compound, symmetry, system, theory, remark, result, experiment
Cu4Au3Zn, P4/mmm, -, r²SCAN, -, average volume per atom 14 Å3/atom, -
CeAuSb2, P4/nmm, -, r²SCAN+rVV10, the magnetic order is undecided, magnetization M 0.2 μ_B/atom, "saturation moment per atom 0.41 μB (single crystal, in a saturating field, along c, saturation magnetization near 7 T along the easy c axis)"
Hf5Ga3(21-31) surface, P6_3/mcm, -, r²SCAN, -, WF 4.0 eV, -
CdGeBi2, I-42d, -, r²SCAN+rVV10, with most of the surface rearranged, elongation of the equilibrium morphology 1; degree of flatness of the equilibrium particle shape 1.07; relative area of the most exposed facet family in the Wulff construction 32 %; mean surface energy of the equilibrium morphology 0.46 J m⁻²; 5 nm particle formation energy 0.290 eV/atom; degree of sphericity of the equilibrium crystal habit 0.97, -
SrHf(BO3)2, R-3, -, an optimally tuned hybrid (PBE-based), -, optimally tuned short-range exact-exchange fraction 32.8 %; Wannier spread Ω of the orbital used for tuning 0.93 Å², -
CdHf4N3, P6_3/mmc, "neutral N vacancy (VN), in the nitrogen-rich limit", r²SCAN, -, ΔE_f 3.6 eV, -
Ce2Ni5Cu5, Pmmm, -, r²SCAN, -, average volume per atom 14 Å3/atom, -
Fe15NiP64, C2, -, r²SCAN, -, K_0 143 GPa, -
LaHfSbO6, P312, -, r²SCAN, -, calculated E_gap 4.1 eV, -
ScAsSe, Pnma, -, r²SCAN, -, calculated min. direct gap 0.77 eV, -
IrO3(10-14) surface, R-3c, -, r²SCAN, -, WF 7.0 eV, -
β-B2O3, Cmc2_1, -, HSE, -, calculated min. direct gap 10.89 eV, -
rock-salt ZnS, -, -, r²SCAN, -, K_0 98 GPa, "bulk modulus 85 GPa (high-pressure phase, extrapolated to zero pressure, diamond-anvil powder XRD)"
RuNbO4, C2/m, no spin, r²SCAN, -, density 6.43 g cm⁻³; crystal binding energy relative to isolated atoms 6.04 eV/atom; total DOS at the Fermi energy 0.562 per eV per atom, -
SrI2(0 1 0) surface, Pbca, -, r²SCAN, -, surface energy per unit area 0.2 J m⁻², -
GdRhTe, Pnma, -, r²SCAN+rVV10, -, density 10.00 g cm⁻³; signed distance to the hull of all other phases (positive above) 90 meV atom⁻¹; crystal binding energy relative to isolated atoms 5.33 eV/atom; total DOS at the Fermi energy 0.16 per eV per atom, -
HfTe5(0 1 0) surface, Cmcm, -, r²SCAN+D4, -, WF 4.5 eV, -
La2AuSi3, Fmmm, -, r²SCAN, -, density 6.88 g cm⁻³; signed distance to the hull of all other phases (positive above) -42 meV atom⁻¹; crystal binding energy relative to isolated atoms 5.12 eV/atom; total DOS at the Fermi energy 0.35 per eV per atom, -
PrRh2Zn4(1 1 0) surface, P4_2/mnm, -, r²SCAN, -, adsorption energy of intact H2 (r²SCAN) -0.38 eV, -
Mg2CdSeS2, Cmc21, -, r²SCAN, -, hydrogenic donor binding energy 70.0 meV; a_B* of a hydrogen-like donor 14.1 Å; total (electronic + ionic) dielectric constant ε_0 for screening of a point charge 7.4, -
Sr2PtGa3, P-6m2, -, r²SCAN, -, average volume per atom 25 Å3/atom, -
pyrochlore Tb2Sn2O7, -, -, r²SCAN, -, ε_∞ (r2SCAN) 4.05, -
MAX-phase Nb2GeC(10-10) surface, -, -, RPBE, -, energy of oxygen adsorption with the revised Perdew–Burke–Ernzerhof (RPBE) functional -0.812 eV, -
pyrite-type CdSe2, -, -, r²SCAN+rVV10, -, G-modulus 23 GPa; tensile modulus 60 GPa, -
Ta3Al, Cmcm, -, DFT-LDA, -, K_0 198 GPa, -
Zr5Ge4, P63/mcm, (11-22) surface, r²SCAN, -, surface energy per unit area 1.6 J m⁻², -
Fe2Co5Ni5, C2/m, -, r²SCAN, -, ΔE_f 0.0 eV/atom, -
CaBi2Se2F4, I4/mmm, -, r²SCAN, -, density 7.29 g cm⁻³; signed distance to the hull of all other phases (positive above) 63 meV atom⁻¹; crystal binding energy relative to isolated atoms 3.96 eV/atom, -
cubic perovskite PbHfO3, -, -, HSE, -, calculated min. direct gap 3.51 eV, "PbHfO3 (perovskite, Pbam): band gap 3.4 eV (optical measurement)"
AlVW2O8, P2/c, -, r²SCANh, -, magnetization M 0.0 μ_B/atom, -
LiCaAs, Pnma, -, G0W0 with spin-orbit coupling, -, calculated E_gap 2.3 eV, -
HfZr4N6, Cmcm, -, r²SCAN, -, density 7.77 g cm⁻³; signed distance to the hull of all other phases (positive above) 38 meV atom⁻¹; crystal binding energy relative to isolated atoms 7.10 eV/atom; total DOS at the Fermi energy 0.24 per eV per atom, -